compound  space group  case  method  remark  result  observed
NaSn3  Pm-3m  -2.4% uniaxial strain along [001]  DFT-LDA  -  mean atomic volume 24.8 A^3/atom  -
Li2MgO7Ta2  No. 139  -  MACE-MPA-0+D3(BJ) (machine-learned potential)  -  heat of formation -2.73 eV per atom  -
fluorite CdF2  No. 225  (001) biaxial strain, ε∥ = -3.6%, ε⊥ = 0  GW (G₀W₀@PBE)  -  calculated Eg (direct) 6.518 eV  unstrained CdF2 (Fm-3m): smallest direct gap = 8.7 eV
face-centered cubic Au  -  -  GGA-PBEsol  -  near-Fermi-level density of states (DOS, window half-width ≈ 0.2 eV) 0.284 states/eV per atom; avg. Fermi velocity vF 13.37 10⁵ m/s; isotropic shear modulus μ (Hill approximation) 23.71 GPa; Young's modulus (Voigt–Reuss–Hill average) 68.05 GPa; single-crystal elastic constant C44 35.08 GPa; shear sound speed (polycrystalline) 1.110 km/s  shear modulus = 28 GPa (fcc, polycrystal), Young's modulus = 80 GPa (fcc, 293 K), C44 = 42 GPa (fcc, 298 K), transverse speed of sound = 1.2 km/s (approximate)
Hf3O8Zr  No. 10  lattice fixed to that of ZrTi3O8  GGA-PBE  -  mean nearest-neighbor separation 2.032 Å; average distance from the Hf site to its 6 nearest neighbors 2.033 Å  -
NaNbO3  Pm-3m  -  GW (G₀W₀@PBE)  -  calculated energy band gap 2.66 eV  band gap = 3.29 eV (cubic perovskite)
GaP  R-3m  -  r2SCAN meta-GGA  -  a-axis lattice constant 3.841 Å; cell parameter along the c axis 19.11 Å; mass density 4.111 g/cm³; mean nearest-neighbor separation 2.288 Å  GaP (zincblende, F-43m): density = 4.13 g/cm³ (300 K)
CuTi  No. 187  -  revPBE  -  near-Fermi-level density of states (DOS, window half-width ≈ 0.2 eV) 1.267 states/eV per atom; avg. Fermi velocity vF 2.568 10⁵ m/s  -
N2RuW  No. 123  -  GGA-PBE  without LO-TO splitting  highest optical phonon frequency at Γ 360 1/cm  -
PbMg5S3Se3  Cm  at 4 GPa  WC  -  calculated Eg (direct) 2.379 eV  -
rocksalt BrCs  -  -  GGA-PBEsol  without LO-TO splitting  highest optical phonon frequency at Γ 73 1/cm  BrCs (Pm-3m): highest zone-centre phonon = 76.39 cm⁻¹ (measured phonon dispersion)
TaWSe4  C2/m  +1.5% biaxial strain in the (100) plane  PBE+D3(BJ)  -  first-shell W bond distance (max.) 2.561 Å; perpendicular strain ε⊥ along the (100) normal -0.468 %  -
tetragonal Br6K2Sn  -  -  MACE-MPA-0 (machine-learned potential)  -  heat of formation -1.36 eV per atom  Br6K2Sn (phase not stated): formation enthalpy = -1218 kJ/mol (298 K)
AlN2P  No. 12  -  DFT-LDA  -  direction-averaged hole mass mh (harmonic mean) 0.961 m₀  -
Ba2HfO6Pb  No. 123  -  MACE-MPA-0 (machine-learned potential)  -  incompressibility 132 GPa  -
CoO2Zn  No. 8  -  GGA-PBEsol  -  mean atomic volume 11.5 A^3/atom  -
CuNi  No. 164  lattice fixed to that of NiPt  GGA-PBEsol  -  mean nearest-neighbor separation 2.573 Å; average distance from the Cu site to its 12 nearest neighbors 2.671 Å  -
FeNbTe3  No. 11  FM state  PBE+D3(BJ)  -  near-Fermi-level density of states (DOS, window half-width ≈ 0.2 eV) 0.483 states/eV per atom; spin polarization ratio near the Fermi energy 8.04 %; maximum spin magnetic moment on a single atom 2.014 μ_B  -
γ-BrCu  -  -  PBEsol+D3(BJ)  -  mean atomic volume 20.9 A^3/atom  volume = 23.03 Å³/atom (diffraction)
GaO4P  No. 82  ε_[110] = +3.6%, uniaxial  r2SCAN meta-GGA  -  mean atomic volume 15.3 A^3/atom  unstrained GaO4P (P3121): volume = 12.74 Å³/atom (293 K, diffraction)
Sr2TiRuO6  I4/m  -2.4% biaxial strain in the (100) plane  GGA-PBE  doubtful  near-Fermi-level density of states (DOS, window half-width ≈ 0.2 eV) 0.254 states/eV per atom; strain energy 15.31 meV per atom  -
AsGa3InSb3  No. 8  -  r2SCAN meta-GGA  doubtful: it includes the strain energy of another functional's geometry  heat of formation -0.26 eV per atom  -
C  No. 227  -  GGA-PBE  -  mean atomic volume 5.7 A^3/atom  volume = 5.67 Å³/atom (diffraction)
FeSi-type GeRu  -  -  LAK  doubtful: it includes the strain energy of another functional's geometry  heat of formation -0.26 eV per atom  -
BiCa2O6V  No. 87  -  GGA-PBE  doubtful  electron band mass 2.84 m₀  -
MnAuNiGe  F-43m  -  DFT-LDA  -  near-Fermi-level density of states (DOS, window half-width ≈ 0.2 eV) 0.593 states/eV per atom; avg. Fermi velocity vF 4.777 10⁵ m/s; spin polarization ratio near the Fermi energy -10.16 %; maximum spin magnetic moment on a single atom 3.491 μ_B  -
SiO2  Ima2  +2% biaxial strain in the (001) plane  WC  doubtful  direction-averaged hole mass mh (harmonic mean) 4.195 m₀  -
Al6As3PSb2  No. 156  -  DFT-LDA  -  electron band mass 0.13 m₀  -
Co2SiWO7  Cm  -  GGA-PBE  doubtful: it includes the strain energy of another functional's geometry  heat of formation -1.72 eV per atom  -
ZrSnSe4  P-4m2  -  LAK  -  near-Fermi-level density of states (DOS, window half-width ≈ 0.2 eV) 0.111 states/eV per atom  -
LaScO3  P3m1  at 2 GPa  GGA-PBE  -  calculated Eg (direct) 3.728 eV  LaScO3 (Pnma) at ambient pressure: band gap = 6.0 eV (onset of optical conductivity)
Fe2Ni4PdPt  No. 47  -  EAM (force field)  without LO-TO splitting  highest optical phonon frequency at Γ 276 1/cm  -